Calculated properties

Q: What does GGA-PBEsol give for Sn2CdPbS4 (C2/m) (remark: doubtful: the gap is so narrow that the bands may be inverted)?
A: The electron effective mass m* is 0.25 m₀.

Task: estimate the PBE0@PBE result for AgYSTe (Pmm2) (+2% biaxial strain in the (001) plane).
Answer: calculated min. direct gap 2.090 eV

Q: What does GGA-PBE give for Os2ZrMgC4 (P4mm) (-1% biaxial strain in the (110) plane)?
A: The strain component in the direction normal to (110) is 1.209 %.

Q: What does GGA-PBEsol give for Cr2CdSe4 (Fd-3m) (on the lattice of CuCr2Se4)?
A: The calculated bandgap is 0.00 eV.
Measurements on unstrained Cr2CdSe4 (Fd-3m) find a band gap of 1.3 eV (300 K).

Task: estimate the SevenNet-0 (machine-learned potential) result for Hg2SSe (P4/mmm).
Answer: E_f 0.00 eV per atom

Task: estimate the GGA-PBE result for Ga5Co2Ru3 (R-3m) (-1.5% biaxial strain in the (0001) plane).
Answer: lattice parameter along the a axis 4.136 Å, lattice constant c 26.25 Å, D_calc 9.859 g cm⁻³, mean nearest-neighbour (NN) spacing 2.516 Å, shortest Co–neighbor distance in the first coordination shell 2.489 Å and d_max from Co to its first coordination shell 2.931 Å

Q: What does LDA give for Cs2MnTe2 (Ibam) (-1.5% uniaxial strain along [010])?
A: The calculated bandgap is 1.17 eV.

Q: What does r²SCAN give for Bi2FeAlO6 (Fm-3m) (remark: doubtful)?
A: The magnetic moment is 0.10 μB per atom.

Task: estimate the SevenNet-0 (machine-learned potential) result for Fe2CuNi (R-3m).
Answer: E_f 0.06 eV per atom

Q: What does GGA-PBEsol give for wurtzite LiCl (+1.6% uniaxial strain along [0001])?
A: The one-third of the trace of the high-frequency dielectric tensor is 2.485.
Experiment gives unstrained LiCl (Fm-3m) an electronic permittivity of 2.75.

Q: What does PBE+D3(BJ) give for InTe (R3m)?
A: The wavenumber of the lowest-lying optical phonon at the Brillouin zone centre (negative if imaginary) is 32.45 cm^-1.

Q: What does GFN1-xTB (tight binding) give for BAs (P63/mmc) (+1.5% biaxial strain in the (0001) plane)?
A: The wavenumber of the lowest-lying optical phonon at the Brillouin zone centre (negative if imaginary) is -180.6 cm^-1.

Q: What does rev-vdW-DF2 give for SnGeSb4Te8 (R-3m) (at 1.5 GPa) (remark: doubtful: the gap is so narrow that the bands may be crossed or inverted)?
A: The calculated min. direct gap is 0.070 eV.

Q: What does GGA-PBEsol give for Mn2CoNiP2 (P21/m)?
A: The shortest Ni–neighbor distance in the first coordination shell is 2.171 Å and the d_max from Ni to its first coordination shell is 2.734 Å.

Q: What does GGA-PBE give for zinc-blende ZnS (F-43m)?
A: The volume per atom is 20.2 Å3/atom.
Experiment gives ZnS (F-43m) a volume of 19.84 Å³/atom (diffraction).

Q: What does PET-OMAD-S+D3(BJ) (machine-learned potential) give for Ta3SbO10 (Pm)?
A: The wavenumber of the lowest-lying optical phonon at the Brillouin zone centre (negative if imaginary) is 37.91 cm^-1.